DFT-r2SCAN predicts that HfTaVC2 (R3m) has a formation energy of -0.69 eV per atom. Experimentally, unstrained Pd (Fm-3m) has a plasma energy of 6.5 eV (crystalline, Drude range up to 0.16 eV, damping 0.16 eV, optical) and a plasma energy of 5.46 eV (Drude fit by eye to infrared optical constants). DFT (LDA) gives fcc palladium (biaxial ε_∥ = +1.5%, (001) plane) a density of states within about 0.2 eV of the Fermi level of 2.125 states/eV per atom, a mean Fermi velocity of 2.987 10⁵ m/s, a Drude plasma energy (mean over directions) of 7.502 eV, a Drude plasma energy (in the basal plane) of 7.510 eV, a Drude plasma energy (along c) of 7.486 eV and a resistivity times mean free path, ρλ (mean over directions) of 4.045 10⁻¹⁶ Ω m². DFT-PBEsol predicts that TaNb (#129) has a resistivity times mean free path, ρλ (mean over directions) of 4.449 10⁻¹⁶ Ω m², a resistivity times mean free path, ρλ (in the basal plane) of 4.559 10⁻¹⁶ Ω m², a resistivity times mean free path, ρλ (along c) of 4.244 10⁻¹⁶ Ω m², a Poisson's ratio (Hill average) of 0.378, a longitudinal speed of sound in a polycrystal of 4.526 km/s and a transverse speed of sound in a polycrystal of 2.004 km/s. PET-OMAD-S+D3(BJ) (machine-learned potential) predicts that ScAl₂N₃ (#156) has a volume of 11.5 Å³ per atom. GW (G0W0@PBE) gives half-Heusler titanium cobalt antimonide (biaxial ε_∥ = -1.2%, (001) plane) a theoretical band gap of 1.43 eV. DFT (LDA) gives TiHfCN (#123) a density of states within about 0.2 eV of the Fermi level of 0.279 states/eV per atom and a mean Fermi velocity of 6.958 10⁵ m/s. In the lab, Au (Fm-3m) shows a C44 of 42 GPa (fcc), a plasma energy of 8.7 eV, a Poisson's ratio of 0.42, a longitudinal speed of sound of 3240 m/s (293 K, hard drawn) and a transverse speed of sound of 1.2 km/s (polycrystal, 295 K). DFT-r2SCAN predicts that gold (Au) (#225) has an elastic constant C44 of 25.95 GPa, a Drude plasma energy (mean over directions) of 9.141 eV, a resistivity times mean free path, ρλ (mean over directions) of 8.510 10⁻¹⁶ Ω m², a Poisson's ratio (Hill average) of 0.443, a longitudinal speed of sound in a polycrystal of 3.096 km/s and a transverse speed of sound in a polycrystal of 0.988 km/s. MACE-MPA-0 (machine-learned potential) gives MgPb₃S₄ (#221) a volume of 25.5 Å³ per atom. DFT-PBE predicts that hexagonal niobium diboride has a density of states within about 0.2 eV of the Fermi level of 0.353 states/eV per atom and a mean Fermi velocity of 8.031 10⁵ m/s. DFT-PBEsol gives CdIn2 (Fm-3m) a Drude plasma energy (mean over directions) of 7.875 eV, a resistivity times mean free path, ρλ (mean over directions) of 10.03 10⁻¹⁶ Ω m², a Poisson's ratio (Hill average) of 0.431, a longitudinal speed of sound in a polycrystal of 2.663 km/s, a transverse speed of sound in a polycrystal of 0.926 km/s and an elastic Debye temperature of 105.3 K. DFT-PBE gives SnSi₅ (#119) a lowest optical phonon at the zone centre (negative if imaginary) of 85.72 cm⁻¹. PBE+SOC predicts that gallium antimonide-I (biaxial ε_∥ = -1%, (001) plane) has an energy relative to the unstrained cell of 1.532 meV/atom and a mean in-plane stress, positive in tension of -0.779 GPa. vdW-DF-cx predicts that Li₄H₃I (#221) has an electron effective mass of 0.57 electron masses. DFT (LDA) predicts that lead titanate (PbTiO₃) (#99) (at 12 GPa) (remark: doubtful) has an electron effective mass of 0.64 electron masses. PET-OMAD-S (machine-learned potential) predicts that MgZnSSe (#160) has a shear modulus (Hill average) of 21.52 GPa, a Young's modulus (Hill average) of 57.39 GPa, an elastic constant C11 of 90.83 GPa, an elastic constant C12 of 41.21 GPa, an elastic constant C13 of 36.56 GPa and an elastic constant C33 of 107.1 GPa. DFT-PBEsol gives PtAl₄ (#139) a Poisson's ratio (Hill average) of 0.305, a longitudinal speed of sound in a polycrystal of 5.191 km/s, a transverse speed of sound in a polycrystal of 2.748 km/s and an elastic Debye temperature of 366.9 K.